First-principles data

[r²SCAN+rVV10] Sc2Ge3Br12 (P31m), no spin: volume = 29.9 Å³/atom
[DFT-r2SCAN] CdTl₄O₃ (R3̄m, No. 166): volume = 20.9 Å³/atom
[DFT-r2SCAN] ZnBeS2 (P41212): volume = 17.6 Å³/atom
[DFT-r2SCAN] ZnCdSeS (P222, No. 16): volume = 23.9 Å³/atom
[r²SCAN+rVV10] Rh4In12H (Cmmm), no spin: volume = 21.1 Å³/atom
[DFT-r2SCAN] Al₂₄Mo₉H (Cm, No. 8), ISPIN = 1: volume = 14.5 Å³/atom
[DFT-r2SCAN] Rh₂ReMoTi₂C₃ (P6₃mc, No. 186): volume = 11.6 Å³/atom
[DFT-r2SCAN] LaBiO4 (P2/c): volume = 14.9 Å³/atom
[r²SCAN+rVV10] Bi₂Mg₂Ba (I4/mmm, No. 139): volume = 32.0 Å³/atom; vs experiment: Bi2Mg2Ba (P-3m1): volume = 33.63 Å³/atom (diffraction)
[DFT-r2SCAN] Zn₃Ir₂Ba (P6/mmm, No. 191): volume = 19.0 Å³/atom
[r²SCAN+U+rVV10] VSbO₅ (Pnma, No. 62): volume = 13.6 Å³/atom
[r²SCAN+rVV10] Ti₄Hf₁₅C₁₆As₄ (R3̄m, No. 166): volume = 13.4 Å³/atom
[DFT-r2SCAN] WBeSi10C12 (P-42m): volume = 10.5 Å³/atom
[DFT-r2SCAN] IrCo₃ (P2/c, No. 13): volume = 11.8 Å³/atom
[r²SCAN+rVV10] PdMgTe (F4̄3m, No. 216): volume = 21.2 Å³/atom
[DFT-r2SCAN] Cs₂Rb₂Ge₂Ta₂Si₂O₁₅ (C2, No. 5): volume = 16.8 Å³/atom